Simulation summary

compound, space group, system, functional, volume [Å³ per atom], measured
trigonal Re2Cr, #164, (10-10) in-plane biaxial strain of +2.4%, DFT-LDA, 13.9, -
Rb2BiCuCl6, Fm-3m, -, PET-OMat-S (machine-learned potential), 29.1, -
orthorhombic CuAlBr4 (copper(I) tetrabromoaluminate), #65, -, DFT-LDA, 23.1, "CuAlBr4 (P-42c): volume 29.04 Å³/atom (293 K, diffraction)"
trigonal Cu2InGaO4, #164, (0001) in-plane biaxial strain of +1.2%, MACE-MPA-0 (machine-learned potential), 13.2, -